DFT results

According to DFT-r2SCAN, LuBO3 (#62) has a volume per atom of 11.5 A^3/atom. As measured, LuBO3 (R-3c) has a volume of 11.31 Å³/atom (diffraction).

At the r2SCAN+rVV10 level, ScAs2I9 (#1) shows a volume per atom of 37.4 A^3/atom.

At the DFT-r2SCAN level, MgCo2Ge (#225) shows a volume per atom of 12.2 A^3/atom.

At the r2SCAN+rVV10 level, K2Ca4AuSnSb2 (#139) shows a volume per atom of 32.9 A^3/atom.

According to r2SCAN+rVV10, Ba2PtSe (P63/mmc) has a volume per atom of 34.0 A^3/atom.

According to DFT-r2SCAN, TiTc2N4 (#58) has a volume per atom of 10.4 A^3/atom.

At the DFT-r2SCAN level, LaCo2B2 (I4/mmm) shows a volume per atom of 13.2 A^3/atom.

According to r2SCAN+U, Ca5V3O13 (P-3) (no spin) has a volume per atom of 13.6 A^3/atom.

According to r2SCAN+rVV10, K2CuAlAs2 (Ibam) has a volume per atom of 23.1 A^3/atom.

According to DFT-r2SCAN, Ni2Al5Ge (#11) has a volume per atom of 14.4 A^3/atom.

According to r2SCAN+rVV10, CaCl2 (#205) has a volume per atom of 25.4 A^3/atom. Measurements on CaCl2 (Pnnm) find a volume of 28.09 Å³/atom (diffraction).

At the r2SCAN+D4 level, LiOH (#129) shows a volume per atom of 8.6 A^3/atom. Experimentally, it has a volume of 9.08 Å³/atom (diffraction).